| Formula | Space group | System | Theory | Remark | Result | experimental value |
|---|---|---|---|---|---|---|
| MoSi2-type Zr₂Cu | - | - | r²SCAN | - | formation energy per atom -0.14 eV per atom | formation enthalpy -32.85 kJ/mol (high-temperature calorimetry) |
| MgCu₄P₂ | R3̄m | - | SevenNet-0 (machine-learned potential) | - | bulk modulus 113 GPa | - |
| Ti5Ir6Cu | Immm | - | HSE | - | density of states within about 0.4 eV of the Fermi energy 0.384 states/eV per atom | - |
| AgAl₃P₂Se₂ | P4̄m2 | keeping the AgAl₃As₂Se₂ lattice | HSE | - | computed minimum direct energy gap 2.312 eV | - |
| Al2NbVO8 | Pmma | - | r²SCAN | doubtful | CBM effective mass 3.91 m₀ | - |
| Mg₂Hf₄CN | P3̄m1 | - | HSE | - | computed band gap E_g 0.00 eV | - |
| B₄P₃As | Amm2 | keeping the B₄P₃Sb lattice | GGA-PBEsol | - | Hill-averaged shear modulus G_H 135.3 GPa; aggregate Young's modulus Y (VRH) 292.7 GPa; polycrystalline Poisson's ratio ν (Hill average) 0.082; longitudinal wave velocity of the polycrystalline aggregate 9.408 km s⁻¹; polycrystalline shear wave velocity 6.348 km s⁻¹ | - |
| RuCo4Ni | Amm2 | - | r²SCAN | doubtful: it includes the strain energy of another functional's geometry | formation energy per atom 0.10 eV per atom | - |
| TiAu4 | Pnma | - | GGA-PBEsol | - | density of states within about 0.4 eV of the Fermi energy 0.436 states/eV per atom; relative total energy (I4/m phase taken as zero) 4.50 meV/atom | - |
| CGe₈Si₃ | P3m1 | - | LDA | - | density of states within about 0.4 eV of the Fermi energy 0.106 states/eV per atom | - |
| BaNbP2 | R-3m | - | rev-vdW-DF2 | - | volume 22.8 Å3/atom | - |
| L12 AlCo₃ | - | (001) biaxial strain, ε_∥ = +3%, ε_⊥ = 0 | LDA | - | orbital magnetic moment μ_L of the most magnetic species 0.105 Bohr magnetons | - |
| LuScMn4C4 | F222 | +2.4% biaxial strain in the (001) plane | HSE | - | volume 10.9 Å3/atom | - |
| NbRuIr₂ | P4/mmm | - | r²SCAN | doubtful: differences from other cells or methods may come from unequal k-meshes, smearings or other settings | Hill-averaged shear modulus G_H 188.9 GPa; aggregate Young's modulus Y (VRH) 474.6 GPa; C11 487.0 GPa; C12 244.6 GPa; C13 238.2 GPa; C33 503.5 GPa | - |
| Co₄CuIn | F4̄3m | - | MS-PBEl | - | magnetization M 1.10 μB per atom | - |
| Fe₇Sn | I4/mmm | -1% uniaxial deformation along [001] | PET-OMat-S (machine-learned potential) | - | volume 12.6 Å3/atom | - |
| HfSnSe₂Te₂ | Pm | -1% equibiaxial strain in (001) | r2SCAN+D3(BJ) | - | length of lattice vector a 6.918 Å; lattice parameter b 3.790 Å; c 13.31 Å; density ρ 6.758 g/cc; average distance from each atom to its closest neighbor 2.748 Å; shortest Se nearest-neighbour distance 2.584 Å | - |
| MgFeRh₄Al₂ | P4/mmm | - | r²SCAN | - | density of states within about 0.2 eV of the Fermi energy 0.173 states/eV per atom; degree of spin polarisation around E_F 1.46 %; Hill-averaged shear modulus G_H 110.2 GPa; aggregate Young's modulus Y (VRH) 277.9 GPa; C11 345.0 GPa; C12 115.6 GPa | - |
| Zn₄Hg₃Se₃Te₄ | R3m | +2% equibiaxial strain in (0001) | r²SCAN | - | strain energy 5.704 meV/atom; mean in-plane stress σ_∥ (positive = tensile) 1.581 GPa | - |
| Cr2Ta2C3 | C2/m | - | r2SCAN+rVV10 | - | formation energy per atom -0.43 eV per atom | - |
| Mg2C3 | Pnnm | +1% biaxial strain in the (001) plane | r²SCAN | - | strain energy 1.597 meV/atom; mean in-plane stress σ_∥ (positive = tensile) 2.116 GPa | - |
| orthorhombic osmium diboride | Pmmn | - | GGA-PBEsol | - | density of states within about 0.2 eV of the Fermi energy 0.205 states/eV per atom | - |
| TaNbCo₄Mo₂ | P4̄m2 | - | OFR2 | - | density of states within about 0.2 eV of the Fermi energy 1.337 states/eV per atom | - |
| Mn₂Hg₃Se₂Te₃ | C2/m | - | GGA-PBEsol | - | volume 23.7 Å3/atom | - |
| LaZrPt₂Ge₂ | P3̄m1 | - | vdW-DF2 | - | formation energy per atom -0.91 eV per atom | - |
| Sb₄Ta₂O₁₁ | P1̄ | +3% equibiaxial strain in (001) | r²SCAN | - | length of lattice vector a 6.863 Å; lattice parameter b 7.781 Å; c 9.916 Å; density ρ 6.542 g/cc; average distance from each atom to its closest neighbor 1.961 Å; shortest Sb nearest-neighbour distance 1.976 Å | - |
| Ni2ZrSnO6 | R3 | spins alternating (0001) planes | HSE | - | computed minimum direct energy gap 4.747 eV; largest single-site spin moment (m_max) 1.695 Bohr magnetons | - |
| Fe₂Co₄Si₃Ge | Pmm2 | -2% uniaxial deformation along [001] | GGA-PBEsol | - | volume 11.6 Å3/atom | - |
| CdSn₃TeSe₃ | Amm2 | - | optB88-vdW | - | computed band gap E_g 0.00 eV | - |
| Ga₂NP | Pmn2₁ | - | HSE | - | computed band gap E_g 0.41 eV | - |
| C17H22B10 | P-1 | at 1.5 GPa | MACE-MPA-0+D3(BJ) (machine-learned potential) | without LO-TO splitting | ω_max(Γ) 3154 cm⁻¹ | - |
| rock-salt tin antimonide | - | - | r²SCAN | - | density of states within about 0.2 eV of the Fermi energy 0.389 states/eV per atom; mean magnitude of the group velocity on the Fermi surface 14.43 10⁵ m/s; Hill-averaged shear modulus G_H 30.36 GPa; aggregate Young's modulus Y (VRH) 77.48 GPa; polycrystalline Poisson's ratio ν (Hill average) 0.276; longitudinal wave velocity of the polycrystalline aggregate 3.772 km s⁻¹ | - |